Simulation summary

crystal, space group, functional, result, observed
Ba122, No. 139, r²SCAN, volume 21.5 Å³ per atom, "volume 20.43 Å³/atom (293 K, diffraction)"
CsHf(OH)5, P-1, r²SCAN, density 4.46 g/cm³; energy above competing phases 39 meV/atom; cohesive energy 4.58 eV/atom, -
ScMoB4, Cmmm, r²SCAN, density 5.16 g/cm³; energy above competing phases 131 meV/atom; cohesive energy 6.38 eV/atom; states at Fermi level 0.06 per eV per atom, -
sodium tetrachloropalladate, No. 12, HSE, computed band gap 2.73 eV, -